Calculated properties

## orpiment (As2S3) (P21/c)
PET-OMat-S+D3(BJ) (machine-learned potential) results
volume: 22.2 Å³ per atom
measured: volume = 23.14 Å³/atom (diffraction)

## Co7Ge (Fm-3m)
DFT-r2SCAN results
lowest optical phonon at the zone centre (negative if imaginary): 123.9 cm⁻¹